Simulation summary

According to DFT (LDA), a $\mathrm{Ti_{Sr}}$[0] center in tausonite (strontium titanate) (40-atom simulation cell, with respect to the elemental phases) has a formation energy of 5.35 eV.
According to DFT-PBEsol, SnPb$_4$S$_2$Te$_3$ (space group R-3m, rhombohedral) has an E$_{form}$ of -0.40 eV/atom.
At the PBE+D3(BJ) level, ordered AlP$_{0.25}$As$_{0.75}$ (space group Pmm2, orthorhombic) shows a computed bandgap energy of 1.38 eV.
According to PBE+D3(BJ), a $\mathrm{I_{Se}}$ center (next to 3 Mo) in MoTiSe$_4$ (space group P-6m2, hexagonal) (1 of 16 replaced) has a lattice parameter along the a axis of 3.365 Å, a lattice constant c of 12.55 Å, a ⟨d⟩ from the doped site to its 3 NNs of 2.733 Å and a change in average atomic volume of 1.108 %.
Experiment gives TiSi (Pnma) a formation enthalpy of -143 kJ/mol (mass spectrometry). According to DFT-PBEsol, B27 titanium monosilicide (remark: doubtful: it includes the strain energy of another functional's geometry) has an E$_{form}$ of -0.85 eV/atom.
According to DFT-PBE, the ZnPtTi$_2$ (110) surface (space group P4mm, tetragonal) (film 6.8 angstroms in thickness) has a specific surface energy of 1.58 J/m^2.
According to r2SCAN+D3(BJ), an isolated sheet of MoWS$_2$Se$_2$ (space group Pm, monoclinic) (1L) has an electron affinity of 3.96 eV.
According to DFT (r2SCAN), Cu substituting for Zn in CaZn2Sb2 (space group P-3m1) (1 in 12) has a DOS near E$_F$ (about ±0.4 eV) of 0.111 states/eV per atom.
At the DFT-PBE level, a $\mathrm{Ga_{Zn}}$ center in Zn$_4$Li$_4$As$_3$P (space group P-43m, cubic) (x_Ga = 25%) shows a lattice parameter along the a axis of 5.997 Å and a ⟨d⟩ from the doped site to its 4 NNs of 2.642 Å.
At the DFT-PBEsol level, Hf$_4$C$_3$N (space group R-3m, rhombohedral) shows a lattice parameter along the a axis of 3.242 Å and a lattice constant c of 31.68 Å.
At the PBE+D3(BJ) level, NbWSe4 (space group C2/m) shows an average volume per atom of 20.4 Å^3/atom.
As measured, TiFeO3 (R-3) has an ordered moment of 4 μB (for Fe, approximate, neutron diffraction). According to DFT-PBEsol, ilmenite TiFeO3 (space group R-3) has a DOS near E$_F$ (about ±0.4 eV) of 0.405 states/eV per atom, a spin polarization near E$_F$ of -99.71 % and a max. atomic spin moment m$_s$ of 3.509 Bohr magnetons.